First-principles data

cubic PbTiO3 (space group Pm-3m, No. 221) by PBEsol → volume per atom 12.1 Å3/atom [experiment: PbTiO3 (P4mm): volume = 12.67 Å³/atom (158 K, diffraction)]
Y2HfTiO7 (space group Cm, No. 8), +1% isotropic strain within the (100) plane by PBEsol → distance from Hf to its farthest first-shell neighbor 1.999 Å, out-of-plane strain normal to (100) -0.992 %